monoclinic AgCl7Rb2 in C2/m, (100) facet, 10.0 Å film | DFT-PBEsol | calculated band gap 0.81 eV
monoclinic Ba4BrH4I3Se4 in Cm | DFT-HSE06 | calculated band gap 4.26 eV
BiSbSnZn, film, in (11-20) orientation,, about 9 Å thick (on the ordered crystal's own axes), with As for the outermost Bi | DFT-PBEsol (remark: doubtful: the gap is so narrow that the bands may be crossed or inverted) | calculated band gap 0.14 eV
tetragonal Cu3Ni4Ti in I4/mmm, (100) facet, 3.6 Å film | DFT-HSE06 | calculated band gap 0.00 eV
hexagonal Mg3PtSi2Y3 in P-62m, (10-10) facet, 12.4 Å film | r2SCAN+SOC | calculated band gap 0.00 eV
monoclinic ordered HfS0.2Se1.6Te0.2 in Cm, ultrathin sheet, 1 layer | HSE06+D3 | calculated band gap 1.18 eV
LiCrGe2O6 in C2/c, (001) surface, 10.2 Å film | r2SCAN+rVV10 | calculated band gap 1.26 eV
monoclinic Au3Cu8 in C2/m | DFT-r2SCAN | calculated band gap 0.00 eV
Al3Ca3IrSi2, film, in (10-10) orientation,, about 12 Å thick (on the ordered crystal's own axes), with Mg for the outermost Ca | HSEsol+SOC | calculated band gap 0.00 eV
FeAs4 in C2/m, (001) surface, 13.9 Å film | optPBE-vdW | calculated band gap 0.00 eV
AgAlO2 in P63/mmc, (10-10) surface, 10.0 Å film | DFT-HSE06 | calculated band gap 2.49 eV; vs experiment: AgAlO2 (Pna21): optical gap 2.8 eV (give or take 0.1, at an unstated temperature, by diffuse reflectance, on a powder)
YAg2Al in Fm-3m, (110) surface, 11.9 Å film | HISS | calculated band gap 0.00 eV
orthorhombic Cs2Te3 in Cmc21, (110) facet, 6.9 Å film | DFT-r2SCAN | calculated band gap 1.38 eV
rhombohedral FeGe2Y in R-3m | DFT-r2SCAN (remark: not the ground state) | calculated band gap 0.00 eV
hexagonal Cu3Ni2Pt in P-6m2, (11-20) facet, 6.4 Å film | HISS | calculated band gap 0.00 eV
δ-TiH2 in Fm-3m | DFT-HSE06 | calculated band gap 0.00 eV; vs experiment: band gap 0 eV (metallic, no gap)
orthorhombic strontium trisulfide in Aea2, (100) facet, 13.5 Å film | MS-B86bl | calculated band gap 1.65 eV
monoclinic GeS3Sn in P21/c | rev-vdW-DF2 | calculated band gap 1.38 eV; vs experiment: band gap 2.23 eV
trigonal SeSr3Te2 in P-3m1 | MS1 | calculated band gap 2.23 eV
Zn4SiGe3O12 in P-1 | DFT-HSE06 | calculated band gap 4.21 eV
orthorhombic CaIn4Pd in Cmcm | HSE03 | calculated band gap 0.00 eV
OsAl2 in I4/mmm, (100) surface, 9.5 Å film | DFT (LDA) | calculated band gap 0.00 eV
hexagonal Se2SnZn in P63mc, ultrathin sheet, 1 layer | HSE06+D3(BJ) | calculated band gap 2.02 eV
tetragonal Nb6RhW in I4/mmm, (100) facet, 4.6 Å film | DFT-HSE06 | calculated band gap 0.00 eV